Computed values

| Formula | Symmetry | Case | lab value | Theory | Remark | Result |
|---|---|---|---|---|---|---|
| potassium beryllium oxide K2BeO2 | P21/c, #14 | - | - | HSE06 hybrid DFT | - | calculated band-gap energy 4.77 eV |
| NaCaAu4 intermetallic | F-43m, #216 | - | - | r2SCAN meta-GGA | - | volume per atom 20.6 Å^3/atom |
| weberite-type La3TaO7 | Cmcm | (101) surface | - | r2SCAN meta-GGA | - | VBM depth below vacuum 5.88 eV |
| sodium gold antimonide Na2AuSb | R3m, #160 | - | - | HSE06 hybrid DFT | - | calculated band-gap energy 0.00 eV |
| NaI2F | P-6m2, #187 | - | - | r2SCAN meta-GGA | without LO-TO splitting | maximum zone-center phonon frequency (no LO-TO splitting) 203 cm-1 |
| bismuth mercury iodide BiHgI5 | P4/n, #85 | - | - | HSE06 hybrid DFT | - | calculated band-gap energy 1.67 eV |
| Ti3HfCN3 | Pm-3m, #221 | - | - | r2SCAN meta-GGA | - | hyperbolic bandwidth 0.00 eV; CIELAB chroma 25; L* colour parameter 67; a* 16; b* value 19; minimum plasma energy over polarizations 6.46 eV |
| BaAg2Sn2 intermetallic | I4/mmm, #139 | - | density 7.47 g/cm³ (ThCr2Si2 type, X-ray density, X-ray diffraction) | r2SCAN meta-GGA | - | crystal density 7.25 g/cm3; energy relative to the most stable decomposition products -13 meV atom⁻¹; E_coh 3.29 eV per atom; DOS at EF 0.35 per eV per atom |
| KHgBi intermetallic | F-43m, #216 | - | - | phonons alone in PBEsol, at 300 K | - | 300 K mean free path of conduction electrons 13.9 nm |
| CsHBrCl | Ima2, #46 | - | - | the Bethe-Salpeter equation (on r2SCAN's bands) | - | total oscillator strength per unit volume of the lowest-energy bright exciton 1.55 per nm³; singlet–triplet energy gap ΔEST 894.3 meV; first bright exciton's oscillator strength in its most strongly absorbed polarisation 4.7 per nm³; BSE-calculated electron–hole binding energy of the lowest-lying spin-singlet exciton 0.936 eV; energy of the first bright exciton relative to the lowest singlet exciton 0.000 meV; splitting between the lowest singlet and the first non-dark singlet 0.000 meV |
| SnSb2Te3I2 | R-3m, #166 | - | - | HSE06 hybrid DFT | - | calculated minimum direct energy gap 0.95 eV |
| Li2IrGa intermetallic | F-43m, #216 | - | - | DFT (PBEsol) | - | temperature coefficient of resistivity (TCR) due to electron-phonon scattering at 300 K 0.38 % per K |
| chalcopyrite cadmium silicon diarsenide | - | gap: HSE06, wavelength: 589, thickness: 500 | - | r2SCAN+rVV10 with independent particles and HSE06's gap, at 589 nm | - | n(589 nm) 3.89; Δn at 589 nm 0.021 |
| K2NaInP2 | Ibam | temperature: 300 | - | Boltzmann equation in PET-MAD, on a structure that the potential relaxed and DFT didn't | - | relative weight of the Wigner coherence term in κ_lat at 300 K (BTE with an ML interatomic potential) 7 %; relative weight of the four-phonon channel in the scattering of phonons that carry heat, from MLIP-based Boltzmann transport at 300 K 10 %; phonon MFP at 50% of cumulative κL at 300 K from the Boltzmann transport equation with an MLIP 19.4 nm |
| majindeite (Mo3Mg2O8) | - | - | - | r2SCAN meta-GGA | - | crystal density 5.42 g/cm3; energy relative to the most stable decomposition products -57 meV atom⁻¹; E_coh 5.74 eV per atom |
| wurtzite zinc(II) selenide | - | - | ZnSe (zincblende, F-43m): refractive index 2.66 (wavelength within 546-633 nm) | r2SCAN, of the electrons alone, at long wavelengths | - | optical index n 2.509; optical anisotropy Δn 0.023 |
| AcBa2SbO6 | R-3, #148 | - | - | HSE06 hybrid DFT | - | calculated minimum direct energy gap 5.79 eV |
| aluminum tungsten oxide AlWO4 | C2/m, #12 | gap: HSE06, wavelength: 589, thickness: 500 | - | r2SCAN with independent particles and HSE06's gap, where absorption reaches 1 per μm | by direct transitions alone, 0.09 eV above the indirect gap | photon energy at α = 1 × 10⁴ cm⁻¹ 2.43 eV |
| lithium neodymium titanium oxide LiNdTi2O6 | Pmc21, #26 | - | - | r2SCAN meta-GGA | - | enthalpy of formation -3.33 eV per atom |
| Ti3Nb | Cmcm | - | - | r2SCAN meta-GGA | - | net spin moment 0.00 μ_B/atom |
| sodium thallium fluoride Na3TlF6 | R3, #146 | - | - | r2SCAN meta-GGA | - | electronic dielectric constant 2.10 |
| MgSi2O5 | P2/c, #13 | - | - | r2SCAN meta-GGA | - | calculated minimum direct energy gap 5.70 eV |
| Pb2ZrTiO6 (lead zirconate titanate 50/50) | P4mm, #99 | - | - | HSE06 hybrid DFT | - | calculated band-gap energy 3.06 eV |
| TiGeO3 | R-3, #148 | - | - | r2SCAN meta-GGA | - | volume per atom 14.5 Å^3/atom |
| LuY3ZrIn3 intermetallic | P-31m, #162 | - | - | r2SCAN meta-GGA | - | maximum local moment m_max 0.55 μ_B; spontaneous magnetization 0.00 T; unsigned degree of spin polarisation at EF 0.0 %; ferromagnetic stabilization energy relative to the lowest competing magnetic order -18 meV per magnetic atom |
| scandium zirconium sulfide Sc2Zr3S7 | C2/m, #12 | - | - | r2SCAN, for the best-conducting or the mean polarisation | - | energy ħω_pl of the lowest plasma resonance (highest-conductivity or mean polarisation) 1.99 eV |
| NbRaO3F | Cmc21, #36 | - | - | r2SCAN meta-GGA | - | volume per atom 16.4 Å^3/atom |
| lithium cobalt fluoride LiCoF4 | Cmmm, #65 | - | LiCoF4 (P21/c): ordered moment 3.62 μB (for Co, at 2 K, by neutron diffraction, on a powder) | HSE06 hybrid DFT | - | maximum local moment m_max 3.15 μ_B; spontaneous magnetization 0.00 T; ferromagnetic stabilization energy relative to the lowest competing magnetic order -2 meV per magnetic atom |
| K2Na6Ni3Ga4 | P-3m1 | interstitial O | - | r2SCAN+rVV10 | - | O binding energy (one added atom) 3.89 eV; relaxation volume Ω_rel of an interstitial oxygen atom -31.9 Å3; O-induced change in net cell magnetic moment (one atom added) 0.00 μ_B |
| AgSbS2 (silver antimony disulfide) | C2/c, #15 | - | AgSbS2 (phase not stated): formation enthalpy -103 kJ/mol (298 K, EMF) | r2SCAN meta-GGA | - | enthalpy of formation -0.23 eV per atom |
| Na2IrHF6 | C2/m, #12 | - | - | r2SCAN meta-GGA | - | calculated minimum direct energy gap 2.16 eV |
| copper telluride Cu3Te2 | P4mm, #99 | - | - | r2SCAN, for the best-conducting or the mean polarisation | - | energy ħω_pl of the lowest plasma resonance (highest-conductivity or mean polarisation) 1.74 eV |